Simulation summary

orthorhombic SrSc2S3O in Cmc21, (001)-plane biaxial strain: +2.25% by optB88-vdW -> calculated direct gap Eg,dir 1.429 eV
K2Ti4O9 in C2/m, +1.2% uniaxial strain along [010] by DFT-HSE06 -> calculated direct gap Eg,dir 4.953 eV, E(ε) − E(0) 1.090 meV/atom, tension-positive uniaxial stress 2.176 GPa; vs measured: unstrained K2Ti4O9 (C2/m): band gap = 3.54 eV (optical absorption edge)
Ba2PbTe3 in P-3m1, +2% biaxial strain in the (0001) plane, other dimensions held by TPSS -> calculated direct gap Eg,dir 1.696 eV
tetragonal Rb2CaH4 in I4/mmm by BEEF-vdW -> calculated direct gap Eg,dir 3.568 eV
orthorhombic Li3NbS2Se2 in Cmm2, (100)-plane biaxial strain: -1.6% by DFT-r2SCAN -> calculated direct gap Eg,dir 3.055 eV
orthorhombic Ca2BiInS5 in Cmc21, P = 2 GPa by DFT-HSE06 -> calculated direct gap Eg,dir 2.805 eV
H-type La2Si2O7, -1.5% axial strain in the [010] direction by DD-RSH-CAM -> calculated direct gap Eg,dir 8.667 eV
ZnGaSnSb3 in Imm2 by DFT-HSE06 (remark: doubtful) -> calculated direct gap Eg,dir 0.215 eV